Simulation summary

r²SCAN+U+rVV10 run on Cl6InVZn (C2) finished: hole mass (at 6° from the normal to the ab plane) = 0.50 m_e, hole mass (at 6° from a) = 1.0 m_e, hole mass (along b) = 2.2 m_e
r²SCAN run on SrNiPN (P4/nmm) finished: resistivity times mean free path along worst axis = 69.3 ×10⁻¹⁶ Ω m²
r²SCAN run on GeRhSc (Pnma) finished: wavelength (dip in reflectance) = 630 nm, reflectance (dip in reflectance) = 45 %
HSE run on orthorhombic lutetium manganite finished: calculated band gap = 1.94 eV [experimental value: LuMnO3 (P63cm): band gap = 1.1 eV (single crystal, onset of optical conductivity)]
r²SCAN+rVV10 run on AsLa4OP2 (Cmcm) finished: nearest neighbours (La–O) = 2.36 Å, nearest neighbours (La–P) = 2.94 Å, nearest neighbours (La–As) = 3.19 Å
r²SCAN+rVV10 run on C16H14N2OS (P2_1) finished: bulk over shear modulus = 2.22, longitudinal sound speed = 3.65 km/s, transverse sound speed = 1.94 km/s, mean sound speed = 2.16 km/s, Debye temperature = 301 K, minimum lattice thermal conductivity = 0.91 W/(m K)
r²SCAN run on Ba4O9Pd3 (P1) finished: energy of formation = -1.89 eV per atom
r²SCAN with spin–orbit coupling run on Bi2Ca2Ra2S (I4/mmm) finished: r2SCAN gap with the coupling = 0.30 eV